First-principles data

Crystal, Space group, System, Theory, Average volume per atom [Å3/atom], experiment
Fe3Pt2, "P4/mmm, no. 123", -, SevenNet-l3i5 (machine-learned potential), 13.5, -
rock-salt PbSe, -, -, r2SCAN, 29.2, "volume 28.45 Å³/atom (120 K, diffraction)"
HfSnSi4Ge6, "C222, no. 21", -, SevenNet-l3i5 (machine-learned potential), 23.8, -
Sc2InN3, C2/m, -, PET-MAD-S 1.6 (machine-learned potential), 11.8, -
PbSn, "P63/mmc, no. 194", -, WC, 31.7, -
PbSi3C2Ge2, Cmm2, -3% uniaxial strain along [001], PBE, 17.1, -
SbBa3, "Fm-3m, no. 225", -, BLYP, 46.2, -
InB3N4, "Pmm2, no. 25", -, rev-vdW-DF2, 11.4, -
Ca3Cd, "Fm-3m, no. 225", -, PBE, 33.3, -
ordered Sn0.5Ge0.5, "P63mc, no. 186", under biaxial strain of +1.2% in the (11-20) plane, GFN1-xTB (tight binding), 28.6, -
CrPdOSe, "Pm, no. 6", +1.6% [001] uniaxial strain, LDA, 13.5, -
ordered Sn0.375Si0.625, "Amm2, no. 38", -, PBEsol, 24.9, -